At the PBEsol level, GdCoGe3 [I4mm] shows a D_calc of 8.350 g/cm3, an avg. NN distance r_NN of 2.421 Å, a lattice parameter along the a axis of 4.219 Å, a lattice constant c of 9.700 Å and an average distance from the Gd site to its 17 nearest neighbors of 3.218 Å.

According to r2SCAN+rVV10, HCl [I4mm] (at 1.5 GPa) has a D_calc of 1.847 g/cm3, an avg. NN distance r_NN of 1.285 Å and a minimum nearest-neighbour distance for H of 1.285 Å. When HCl (cubic, Fm-3m) at ambient pressure is measured, the density is 1.48 g/cm³ (98.36 K).

According to PBEsol, CoPt5 [Amm2] has a D_calc of 19.70 g/cm3, an avg. NN distance r_NN of 2.662 Å, a lattice parameter along the a axis of 4.543 Å, a lattice constant b of 2.719 Å, a lattice constant c of 14.11 Å and an average distance from the Pt site to its 12 nearest neighbors of 2.746 Å.

According to PBEsol, Ta [Pm-3n] has a D_calc of 16.54 g/cm3, an avg. NN distance r_NN of 2.707 Å, a lattice parameter along the a axis of 5.258 Å and an average Ta-site bond length (first coordination sphere) of 3.029 Å. In the lab, it shows a = 5.295 Å (A15 (beta-W type), 293 K, powder X-ray diffraction). In the lab, Ta (Im-3m) shows a density of 16.6 g/cm³ (bulk).

At the r2SCAN level, VPdPt [Fmm2] shows a D_calc of 13.69 g/cm3, an avg. NN distance r_NN of 2.675 Å, a lattice parameter along the a axis of 5.437 Å, a lattice constant b of 7.570 Å and a lattice constant c of 16.62 Å.

At the rVV10 level, TlGaSeTe [R3m] shows a D_calc of 6.266 g/cm3, an avg. NN distance r_NN of 2.719 Å, a lattice parameter along the a axis of 4.201 Å and an average distance from the Tl site to its 4 nearest neighbors of 2.809 Å.

According to r2SCAN, Ca4Cd2As2BiSb [Cm] has a D_calc of 5.059 g/cm3, an avg. NN distance r_NN of 2.863 Å, a lattice parameter along the a axis of 16.60 Å, a lattice constant b of 4.467 Å, a lattice constant c of 7.664 Å and an angle β between the conventional lattice vectors a and c of 90.36 deg.

According to PBEsol, Pd2Pb3 [P63/mmc] has a D_calc of 11.80 g/cm3, an avg. NN distance r_NN of 2.804 Å, a lattice parameter along the a axis of 4.508 Å, a lattice constant c of 13.34 Å and an average Pb-site bond length (first coordination sphere) of 2.982 Å.

At the r2SCAN level, BiVO3 [R3c] shows a D_calc of 8.337 g/cm3, an avg. NN distance r_NN of 2.058 Å, a lattice parameter along the a axis of 5.574 Å, a lattice constant c of 13.67 Å and an average distance from the V site to its 6 nearest neighbors of 2.019 Å.

At the HSE06 level, RbScSSe [R3m] shows a D_calc of 3.868 g/cm3, an avg. NN distance r_NN of 2.826 Å, a lattice parameter along the a axis of 3.933 Å, a lattice constant c of 23.21 Å and an average distance from the Rb site to its 6 nearest neighbors of 3.334 Å.

According to HSE06, CdB2O4 [I4/m] has a D_calc of 4.436 g/cm3, an avg. NN distance r_NN of 1.584 Å, a lattice parameter along the a axis of 6.051 Å, a lattice constant c of 4.049 Å and an average distance from the Cd site to its 4 nearest neighbors of 2.227 Å.

At the r2SCAN+rVV10 level, SiTe2 [P63/mmc] shows a D_calc of 5.994 g/cm3, an avg. NN distance r_NN of 2.837 Å, a lattice parameter along the a axis of 3.873 Å, a lattice constant c of 12.08 Å and a minimum nearest-neighbour distance for Si of 2.837 Å. Measurements on SiTe2 (CdI2 type, P-3m1) find a density of 4.39 g/cm³ (pycnometry).

At the PBEsol level, Ti7In4 [R-3m] shows a D_calc of 6.443 g/cm3, an avg. NN distance r_NN of 2.780 Å, a lattice parameter along the a axis of 5.645 Å, a lattice constant c of 22.26 Å and an average In-site bond length (first coordination sphere) of 2.859 Å.

According to PBEsol, D022 VPt3 (spins alternating (101) planes) has a D_calc of 18.36 g/cm3 and an avg. NN distance r_NN of 2.718 Å.

At the PBEsol level, Ba2SrRuSe6 [R-3] shows a D_calc of 5.587 g/cm3, an avg. NN distance r_NN of 2.678 Å, a lattice parameter along the a axis of 7.832 Å, a lattice constant c of 15.73 Å and an average Se-site bond length (first coordination sphere) of 2.481 Å.

According to HSE06, K2TeI2Br2 [Pmmn] has a D_calc of 3.488 g/cm3, an avg. NN distance r_NN of 3.023 Å, a lattice parameter along the a axis of 8.142 Å, a lattice constant b of 8.948 Å and a lattice constant c of 8.096 Å.

At the r2SCAN level, NiAuSn4 [P4/mmm] shows a D_calc of 8.887 g/cm3, an avg. NN distance r_NN of 2.765 Å, a lattice parameter along the a axis of 4.534 Å, a lattice constant c of 6.640 Å and an average distance from the Sn site to its 9 nearest neighbors of 3.017 Å.

According to r2SCAN, ordered Cs0.5K2.5Sb [P3m1] has a D_calc of 2.622 g/cm3, an avg. NN distance r_NN of 3.591 Å, a lattice parameter along the a axis of 6.130 Å, a lattice constant c of 11.13 Å and an average distance from the Sb site to its 11 nearest neighbors of 3.819 Å.

At the PBEsol level, CrCo2PtN [P4/mmm] shows a D_calc of 11.78 g/cm3, an avg. NN distance r_NN of 2.038 Å, a lattice parameter along the a axis of 3.760 Å, a lattice constant c of 3.781 Å and an average distance from the Pt site to its 12 nearest neighbors of 2.663 Å.

At the PBEsol level, Ga6TeSSe [Cm] shows a D_calc of 5.787 g/cm3, an avg. NN distance r_NN of 2.668 Å, a lattice parameter along the a axis of 11.91 Å, a lattice constant b of 3.840 Å, a lattice constant c of 8.250 Å and an angle β between the conventional lattice vectors a and c of 92.86 deg.

At the HSE06 level, Na4GaBr5 [C2/m] shows a D_calc of 3.329 g/cm3, an avg. NN distance r_NN of 3.003 Å, a lattice parameter along the a axis of 14.27 Å, a lattice constant b of 4.279 Å, a lattice constant c of 10.55 Å and an angle β between the conventional lattice vectors a and c of 119.6 deg.

According to r2SCAN, Al3GaN3P [Cm] has a D_calc of 3.665 g/cm3, an avg. NN distance r_NN of 1.959 Å, a lattice parameter along the a axis of 10.70 Å, a lattice constant b of 6.576 Å, a lattice constant c of 7.812 Å and an angle β between the conventional lattice vectors a and c of 132.5 deg.

At the r2SCAN level, SiSb3 [R-3m] shows a D_calc of 5.690 g/cm3, an avg. NN distance r_NN of 2.658 Å, a lattice parameter along the a axis of 8.232 Å, a lattice constant c of 11.74 Å and an average distance from the Si site to its 6 nearest neighbors of 3.099 Å.

At the r2SCAN level, Hg2Mn3Se4Te [Imm2] shows a D_calc of 5.897 g/cm3, an avg. NN distance r_NN of 2.616 Å, a lattice parameter along the a axis of 4.332 Å, a lattice constant b of 4.347 Å, a lattice constant c of 30.19 Å and an average distance from the Mn site to its 4 nearest neighbors of 2.599 Å.

At the r2SCAN level, CsCrSO6 [P312] shows a D_calc of 3.966 g/cm3, an avg. NN distance r_NN of 1.839 Å, a lattice parameter along the a axis of 4.741 Å, a lattice constant c of 6.732 Å and an average distance from the Cr site to its 6 nearest neighbors of 1.859 Å.

According to r2SCAN, NbWMn2 [P4/mmm] (P4/mmm order with 33% unlike pairs) has a D_calc of 11.73 g/cm3 and an avg. NN distance r_NN of 2.596 Å.

According to r2SCAN, spinel TiS2 (-1.6% uniaxial strain along [001]) has a D_calc of 3.171 g/cm3, an avg. NN distance r_NN of 2.417 Å, a smallest first-neighbour distance of sulfur of 2.417 Å, a maximum first-shell bond length around sulfur of 2.430 Å and an average transverse strain of 0.508 %. When unstrained TiS2 (P-3m1) is measured, the density is 3.22 g/cm³ (293 K).

At the r2SCAN level, AlIn5As6 [P31m] shows a D_calc of 5.300 g/cm3, an avg. NN distance r_NN of 2.564 Å, a lattice parameter along the a axis of 7.371 Å, a lattice constant c of 6.996 Å and an average distance from the As site to its 4 nearest neighbors of 2.614 Å.

At the PBEsol level, CaLiP [P63/mmc] shows a D_calc of 2.306 g/cm3, an avg. NN distance r_NN of 2.640 Å, a lattice parameter along the a axis of 4.225 Å, a lattice constant c of 7.266 Å and an average distance from the Ca site to its 12 nearest neighbors of 3.041 Å.

At the r2SCAN level, ZrGe5P8 [I-4] shows a D_calc of 4.219 g/cm3, an avg. NN distance r_NN of 2.356 Å, a lattice parameter along the a axis of 8.866 Å, a lattice constant c of 7.032 Å and an average distance from the P site to its 3 nearest neighbors of 2.421 Å.

At the r2SCAN level, Mg2TaS3 [P-3m1] shows a D_calc of 5.442 g/cm3, an avg. NN distance r_NN of 2.548 Å, a lattice parameter along the a axis of 3.477 Å, a lattice constant c of 9.494 Å and an average distance from the S site to its 6 nearest neighbors of 2.556 Å.

According to r2SCAN, ordered In0.8Al0.2Sb0.8As0.2 [R3m] has a D_calc of 5.325 g/cm3, an avg. NN distance r_NN of 2.730 Å, a lattice parameter along the a axis of 4.522 Å, a lattice constant c of 55.38 Å and an average distance from the Sb site to its 4 nearest neighbors of 2.786 Å.